First-principles data

Calculations on CdVBr6 (C2) with r2SCAN+rVV10 yield a mean atomic volume of 29.0 Å³ per atom.
Calculations on Cs3TlPoS (P-1) with optB86b-vdW yield a calculated density of 5.45 g/cm³ and a decomposition energy ΔE_d (compound minus competing phases) of 20 meV per atom.
With PBE+U, we obtain for Sr2MnVO6 (Fm-3m) a magnetic moment of 0.00 Bohr magnetons per atom.
With hybrid DFT (HSE06), we obtain for MgInAlF6 (F-43m) a theoretical smallest direct gap of 4.84 eV.
Calculations on EuMoO4Br (C2/m) with DFT (PBEsol) yield a ΔE(f → empty bands) in the Hubbard-I limit of 8.2 eV.
With r2SCAN+rVV10, we obtain for K2Ti6O13 (C2/m) a magnetic moment of 0.00 Bohr magnetons per atom.
With DFT (r2SCAN), we obtain for EuPdBi (Pnma) a maximum atomic magnetic moment μ_max of 6.81 Bohr magnetons, a magnetisation μ_0M of 0.00 T, a magnitude of the spin polarisation of the Fermi-level density of states of 0.0 % and an energy of the lowest non-ferromagnetic order relative to the ferromagnetic state of -15 meV per magnetic atom.
With r2SCAN0, we obtain for beta-YF3 a formation energy from the elements of -4.61 eV per atom. In experiments on YF3 (Pnma), the formation enthalpy is -1718 kJ/mol, or -4.452 eV per atom (at 298 K).
With DFT (r2SCAN), we obtain for HfBeB (P63/mmc) a mean atomic volume of 11.2 Å³ per atom.
Calculations on K2PdBr4 (P4/mmm) with DFT (PBE) yield a formation energy from the elements of -1.19 eV per atom. Measurements on it find a formation enthalpy of -938.1 kJ/mol (298.15 K, National Bureau of Standards selected thermochemical value).
With hybrid DFT (HSE06), we obtain for Ag2BaO2 (I41/amd) a magnetic moment of 0.00 Bohr magnetons per atom.
Calculations on NbReTe (F-43m) with DFT (r2SCAN) yield a mean atomic volume of 20.2 Å³ per atom.